Calculated properties

Within MACE-MPA-0+D3(BJ) (machine-learned potential), neutral Va(Si) in HfPtSi in F-43m, cubic (24-atom cell, from the pure elements) is found to have an E_form of 3.36 eV.
The (111) surface of L12 TaIr3 in Pm-3m (4.5 Å film) was studied in DFT-PBE, where its workfunction equals 4.87 eV.
Sb substituting for Ge in GeSi2N4 in P21/m (1 in 4) was studied in DFT-PBEsol (remark: doubtful), where its change in cell volume per atom equals 3.626 %.
S(Se) (next to 1 Hf and 2 Ta) in a sheet of HfTaPtSe6 (1 in 18) was studied in DFT-r2SCAN, where its workfunction equals 4.63 eV.
Within DFT-r2SCAN, the (11-20) surface of CuCrSe2 in R3m (3.6 Å film) is found to have a net spin moment of 0.75 μ_B/atom.
Within DFT-PBE, thortveitite-type In2Ge2O7 in C2/m, monoclinic is found to have a volume per atom of 13.6 Å³/atom. In the lab, it shows a volume of 12.54 Å³/atom (diffraction).
The (100) surface plane of rutile (TiO2) (6.9 Å film) was studied in PBEsol+U (remark: doubtful: it includes the strain energy of another functional's geometry), where its E_surf equals 1.01 J m-2. Experiment gives TiO2 (rutile, P42/mnm) a mean surface energy of 2.2 J/m² (surface enthalpy).
Within DFT (LDA), Ag2ZnSnO4 in C2/m, monoclinic (remark: doubtful: it includes the strain energy of another functional's geometry) is found to have a formation enthalpy of -1.14 eV per atom.